We ran PBEsol on TaGe (tantalum germanide) [I4_1/amd] and found that its V/N is 16 Å^3/atom.
We ran PET-OMat-S (machine-learned potential) on the Ta-V-Fe compound Ta2VFe3 [R-3m] and found that its V/N is 13 Å^3/atom.
When ordered YSc0.5In0.5N2 [Cmmm] (under 2 GPa pressure) is calculated with PBEsol, the V/N is 13 Å^3/atom.
We ran PBEsol on Ti6Cd2Cu [Fmmm] and found that its V/N is 17 Å^3/atom.
We ran PET-MAD-S 1.6 (machine-learned potential) on ordered Ga0.6Al0.4P0.8As0.2 [R3m] and found that its V/N is 21 Å^3/atom.
When BaPdSnSi2 (barium palladium tin silicide) [I4mm] is calculated with OFR2, the V/N is 22 Å^3/atom.
We ran PBEsol on Ag2ZnIn [I-4m2] and found that its V/N is 17 Å^3/atom.
We ran PBEsol on YScSb2 (yttrium scandium antimonide) [R-3m] and found that its V/N is 26 Å^3/atom.
We ran LDA on ordered Hf1.5Ti0.5Pd [P4mm] ((001) plane strained biaxially by -1.6%) and found that its V/N is 17 Å^3/atom.
When ordered In0.5Ga0.5As0.25Sb0.75 [Pmm2] is calculated with PET-OMat-S (machine-learned potential), the V/N is 32 Å^3/atom.
We ran LDA on CdMgPbSnTe4 [P2/m] and found that its V/N is 29 Å^3/atom.
In experiments on PtZn (P4/mmm), the volume is 14.40 Å³/atom (diffraction). We ran HSE12 on L10 PtZn [P4/mmm] and found that its V/N is 14 Å^3/atom.